[r2SCAN meta-GGA] wurtzite GaAs in P63mc, (10-10) surface, 6.9 Å film: computed band-gap energy = 1.44 eV; vs observed: bulk GaAs (F-43m): band gap 1.35 eV (direct)
[r2SCAN meta-GGA] monoclinic Co2Al3 in C2/m, (100) surface plane, 7.4 Å film (remark: doubtful: the cells may differ in a second way, such as a distortion that only some of them made, so their differences needn't come from the stated change): WF = 3.79 eV
[r2SCAN meta-GGA] pyrite-type GeO2, (001) surface plane, 7.1 Å film (remark: doubtful: it includes the strain energy of another functional's geometry): surface energy = 1.63 J/m²
[vdW-DF-C09] α-SnO in P4/nmm, ultrathin sheet, 3 layers: cleaving energy = 0.62 J/m²
[LAK] monoclinic CsSrCl3 in Cm (remark: doubtful): cell volume per atom = 36.2 Å^3/atom
[LDA (VWN)] MoCo, (101) surface slab, about 8 Å thick ({111} on the underlying cubic axes), with Ni for the outermost Co: average DOS within approximately ±0.2 eV of the Fermi level = 0.905 states/eV per atom
[DFT (PBE)] orthorhombic ordered Mg0.5Zn0.5F2 in Cmmm, neutral V_Mg, 24-atom cell, from the pure elements (remark: doubtful: it includes the strain energy of another functional's geometry): defect formation energy = 11.45 eV
[DFT (PBE)] orthorhombic TiFeB2 in Pmn2_1, (100) surface plane, 4.5 Å film (remark: not the ground state): mean nearest-neighbor separation = 1.964 Å, geometric slab thickness excluding atomic radii = 3.185 Å, minimum atomic pair distance r_min = 1.743 Å
[DFT (PBEsol)] monoclinic OsRuAl4 in C2/m, (100) surface plane, 12.5 Å film: surface energy = 1.96 J/m²
[DFT (PBEsol)] alpha-Cr, (111) surface plane, 4.9 Å film: computed band-gap energy = 0.00 eV; vs observed: bulk Cr (Im-3m): band gap 0 eV (a metal, no gap)
[MS2] orthorhombic VCoSi in Pnma, (100) surface plane, 8.8 Å film: WF = 4.82 eV
[DFT-LDA] hexagonal ZrSSe in P6_3mc: computed band-gap energy = 0.00 eV; vs observed: ZrSSe (P-3m1): band gap 1.46 eV (single crystal, n-type, approximate)
[PBE+D3(BJ)] 3R-MoSe2 in R3m, ultrathin sheet, 1 layer: electron affinity χ = 3.72 eV
[MACE-MPA-0+D3(BJ) (machine-learned potential)] monoclinic Ga4N3Cl3 in Cm, ultrathin sheet, 1 layer: cleaving energy = 0.33 J/m²
[DFT (PBE)] Cs3NbAl2C3 in P-62m, (10-10) surface, 21.4 Å film (remark: doubtful: the cells may differ in a second way, such as a distortion that only some of them made, so their differences needn't come from the stated change): mean nearest-neighbor separation = 2.513 Å, geometric slab thickness excluding atomic radii = 29.19 Å, minimum atomic pair distance r_min = 1.850 Å
[DFT (PBE)] tetragonal ordered Ga0.6Al0.4Sb in I-4m2, (100) surface plane, 6.6 Å film: surface energy = 0.51 J/m²
[HSE06@PBE] monoclinic ordered MoS1.5Se0.5 in P2/m, ultrathin sheet, 2 layers: valence band maximum below the vacuum level = 5.82 eV
[r2SCAN+D3(BJ)-ATM] monoclinic ordered Sc0.5In0.5N in C2/m, C_N (next to 2 In and 4 Sc), 1 in 16: maximum local spin moment = 0.344 Bohr magnetons
[PET-OMat-S (machine-learned potential)] rhombohedral Ni4AuCuSn2 in R-3m, neutral Ni_Sn, 32-atom cell, from the pure elements: defect formation energy = 1.06 eV
[DFT (PBE)] rhombohedral ordered In0.4Ga0.2Al0.4N in R3m, Pb_In (site 2 of 2), 1 in 6: computed largest gap near EF = 0.368 eV, computed E_LUMO − E_HOMO = 0.000 eV
[PBE+D3(BJ)] monoclinic ZrSnS2Se2 in P2/m, ultrathin sheet, 2 layers: cleaving energy = 0.40 J/m²
[rev-vdW-DF2] rhombohedral SnZnSSe in R3m, ultrathin sheet, 2 layers (remark: doubtful): valence band maximum below the vacuum level = 5.43 eV
[DFT (PBEsol)] cubic PbBi in Fm-3m: formation energy per atom = 0.10 eV atom⁻¹
[PBE+D3(BJ)] BiSbI6 in P312, sheet, 2 layers: mean nearest-neighbor separation = 3.043 Å, vertical distance between the top and bottom atoms = 10.54 Å, average layer spacing d_avg = 6.938 Å